Calculated properties

vdW-DF-cx gives scheelite GeHfO4 a volume of 10.3 Å^3/atom. When it is measured, the volume is 10.34 Å³/atom (diffraction). PBE+U gives braunite (Mn7O12Si) a volume of 11.0 Å^3/atom. When Mn7O12Si (I41/acd) is measured, the volume is 10.33 Å³/atom (diffraction). DFT-PBE predicts that AlBr3 [P2_1/c] (remark: it relaxed far from the starting structure) has a volume of 47.4 Å^3/atom. As measured, it has a volume of 33.86 Å³/atom (diffraction). SCAN gives rock-salt CaSe [Fm-3m] a volume of 26.0 Å^3/atom.